| compound | symmetry | system | functional | result | measured |
|---|---|---|---|---|---|
| Ag2 Se1 | Fm3̄m, cubic | biaxial ε∥ = -1.2%, (001) plane | PET-OMAD-S (machine-learned potential) | min. optical phonon freq. at Γ (imag. as negative) 69.36 1/cm | - |
| InGaPAs | R3m | - | PBEsol | min. optical phonon freq. at Γ (imag. as negative) 53.75 1/cm | - |
| NiAs-type NiS | - | biaxially strained by +2% in the (0001) plane, cell otherwise fixed | PBEsol | min. optical phonon freq. at Γ (imag. as negative) 64.00 1/cm | - |
| cubic diamond (C) | - | biaxial ε∥ = -1%, (001) plane | PBE+D4 | min. optical phonon freq. at Γ (imag. as negative) 1323 1/cm; relative permittivity εr (electronic contribution, averaged over directions) 5.807; directionally averaged long-wavelength refractive index 2.410; optical birefringence (extraordinary minus ordinary) 0.029 | unstrained C (Fd-3m): electronic permittivity = 5.7; unstrained C (diamond, Fd-3m): refractive index = 2.41 (average index); unstrained C (graphite, P63/mmc): size of the birefringence = 0.5 (single crystal) |
| Li1 N1 Pb1 | P4₂/mmc, tetragonal | at 3 GPa | PET-MAD-S 1.6 (machine-learned potential) | min. optical phonon freq. at Γ (imag. as negative) -170.6 1/cm | - |
| Mg1 Pb1 | Pmma, orthorhombic | biaxial ε∥ = +1.5%, (001) plane | MACE-MPA-0 (machine-learned potential) | min. optical phonon freq. at Γ (imag. as negative) 18.32 1/cm | - |
| ordered In₀.₅Sc₀.₅N | P3m1, trigonal | uniaxially strained by -2% along [11̄00] | PBEsol | min. optical phonon freq. at Γ (imag. as negative) 116.8 1/cm; relative permittivity εr (electronic contribution, averaged over directions) 6.909 | - |
| CoPtAsI | P3m1 | - | SevenNet-0 (machine-learned potential) | min. optical phonon freq. at Γ (imag. as negative) 43.12 1/cm | - |